Crystal	Symmetry	Case	Method	Remark	Maximum zone-center phonon frequency (no LO-TO splitting) [cm-1]	experimental value
Al₄B₄N₄As₃P	P-6m2, no. 187	ε_biax = +4.5% in the (0001) plane	r2SCAN+D3(BJ)-ATM	without LO-TO splitting	858	-
Pb3CdS4	Pmmm	-	SevenNet-0 (machine-learned potential)	without LO-TO splitting	252	-
ordered Ta₀.₅Nb₀.₅	Cmmm, no. 65	-	SevenNet-l3i5 (machine-learned potential)	without LO-TO splitting	185	-
cubic InN	-	ε_biax = -2% in the (001) plane	LDA	without LO-TO splitting	492	InN (F-43m): highest zone-centre phonon = 457 cm⁻¹ (film, Raman scattering)
fluorite-type NiSi₂	-	-	PBE	without LO-TO splitting	312	-
Ni₂PCl	P-4m2, no. 115	biaxially strained by +3% in the (001) plane, cell otherwise fixed	WC	without LO-TO splitting	477	-
molybdenum hydride MoH	P4₂/mmc, no. 131	-	PBEsol	without LO-TO splitting	1610	-
cubic PbCsBr₃	-	uniaxial strain ε = -3% along [110]	r²SCAN	without LO-TO splitting	100	-
hafnium titanium niobium nitride HfTiNb₂N₄	P2/m, no. 10	-	PET-OMat-S (machine-learned potential)	without LO-TO splitting	562	-
C11b NbSi₂	-	-	PET-MAD-S 1.6 (machine-learned potential)	without LO-TO splitting	338	-
cadmium zinc sulfide Cd₂ZnS₃	P3m1, no. 156	-	PBEsol	without LO-TO splitting	326	-
cobalt iridium nickel germanide CoIrNi₂Ge₄	Pm, no. 6	-	MACE-MPA-0 (machine-learned potential)	without LO-TO splitting	253	-